Calculated properties

Within r2SCAN meta-GGA, Cu6InRh3Sn2 (C2/m, No. 12) (remark: without LO-TO splitting) is found to have a highest-frequency Γ mode without LO–TO splitting of 233 cm⁻¹.

hexagonal MoP (biaxially strained by +2% in the (11-20) plane, cell otherwise fixed) was studied in PET-OMat-S (machine-learned potential) (remark: without LO-TO splitting), where its highest-frequency Γ mode without LO–TO splitting equals 379 cm⁻¹. Measurements on unstrained MoP (P-6m2) find a highest zone-centre phonon of 409 cm⁻¹ (single crystal, Raman at room temperature).

Within HSE06 hybrid DFT, CuIn3N2S2 (P-4m2, No. 115) (remark: without LO-TO splitting) is found to have a highest-frequency Γ mode without LO–TO splitting of 533 cm⁻¹.

AlIr2SiSr2 (P4mm, No. 99) (biaxially strained by -4.5% in the (001) plane, cell otherwise fixed) was studied in MACE-MPA-0 (machine-learned potential) (remark: without LO-TO splitting), where its highest-frequency Γ mode without LO–TO splitting equals 311 cm⁻¹.

Within r2SCAN meta-GGA, AsCd2P3Si2 (C2, No. 5) (remark: without LO-TO splitting) is found to have a highest-frequency Γ mode without LO–TO splitting of 476 cm⁻¹.

Within HSE06 hybrid DFT, BaNi2P2 (I4/mmm) (at 3 GPa) (remark: without LO-TO splitting) is found to have a highest-frequency Γ mode without LO–TO splitting of 350 cm⁻¹.

Within rev-vdW-DF2, O2Pd (P-3m1, No. 164) (remark: without LO-TO splitting) is found to have a highest-frequency Γ mode without LO–TO splitting of 567 cm⁻¹.

Within r2SCAN meta-GGA, kesterite CdCu2GeS4 (remark: without LO-TO splitting) is found to have a highest-frequency Γ mode without LO–TO splitting of 353 cm⁻¹. When CdCu2GeS4 (Pmn21) is measured, the highest zone-centre phonon is 388 cm⁻¹ (powder, 295 K, micro-Raman).

In2Al4N5P (P3m1) (on the lattice of Ga2Al4N5P) was studied in r2SCAN meta-GGA (remark: without LO-TO splitting), where its highest-frequency Γ mode without LO–TO splitting equals 903 cm⁻¹.

Rh2TaZn (P4/mmm, No. 123) was studied in DFT (PBEsol) (remark: without LO-TO splitting), where its highest-frequency Γ mode without LO–TO splitting equals 212 cm⁻¹.

Within HSE06 hybrid DFT, CaMoN2 (P63/mmc) (remark: without LO-TO splitting) is found to have a highest-frequency Γ mode without LO–TO splitting of 801 cm⁻¹.

Within r2SCAN meta-GGA, Ag2In (Cmcm, No. 63) (-1.5% biaxial strain parallel to (001)) (remark: doubtful: the k-mesh, or the interpolation on it, may be too coarse; without LO-TO splitting) is found to have a highest-frequency Γ mode without LO–TO splitting of 157 cm⁻¹.

CuGaW2 (Pmmm, No. 47) was studied in DFT (PBEsol) (remark: without LO-TO splitting), where its highest-frequency Γ mode without LO–TO splitting equals 242 cm⁻¹.

Within HSEsol, HfNi2Si2 (I4/mmm, No. 139) (P = 5 GPa) (remark: without LO-TO splitting) is found to have a highest-frequency Γ mode without LO–TO splitting of 536 cm⁻¹.

NbSe4Y (C2/c, No. 15) was studied in DFT (PBEsol) (remark: without LO-TO splitting), where its highest-frequency Γ mode without LO–TO splitting equals 275 cm⁻¹.

Ag2Ru5 (I4/mmm, No. 139) (with the lattice vectors of Ag2Cu5) was studied in MACE-MPA-0 (machine-learned potential) (remark: without LO-TO splitting), where its highest-frequency Γ mode without LO–TO splitting equals 264 cm⁻¹.

Within B3LYP, AlSe3TeTlZn (P1, No. 1) (-0.5% biaxial strain parallel to (001)) (remark: without LO-TO splitting) is found to have a highest-frequency Γ mode without LO–TO splitting of 339 cm⁻¹.

Within HSE06 hybrid DFT, BaZrP2O8 (P-3m1) (remark: without LO-TO splitting) is found to have a highest-frequency Γ mode without LO–TO splitting of 1226 cm⁻¹.

Al (R-3m) was studied in r2SCAN meta-GGA (remark: without LO-TO splitting), where its highest-frequency Γ mode without LO–TO splitting equals 431 cm⁻¹.

Al2Sn2Se3S (Fmm2) (-4.5% uniaxial strain along [010]) was studied in DFT-LDA (remark: without LO-TO splitting), where its highest-frequency Γ mode without LO–TO splitting equals 447 cm⁻¹.

As2BiSb (R3m, No. 160) (+0.5% axial strain in the [1-100] direction) was studied in rVV10 (remark: without LO-TO splitting), where its highest-frequency Γ mode without LO–TO splitting equals 200 cm⁻¹.

AuInLaPd (R3m, No. 160) was studied in PET-OMat-S (machine-learned potential) (remark: without LO-TO splitting), where its highest-frequency Γ mode without LO–TO splitting equals 152 cm⁻¹.

Within DFT (PBEsol), As5B2Ga3 (Imm2, No. 44) (remark: without LO-TO splitting) is found to have a highest-frequency Γ mode without LO–TO splitting of 605 cm⁻¹.

Within DFT (PBEsol), KMg4Sb3 (R-3m, No. 166) (+3% biaxial strain parallel to (0001)) (remark: without LO-TO splitting) is found to have a highest-frequency Γ mode without LO–TO splitting of 299 cm⁻¹.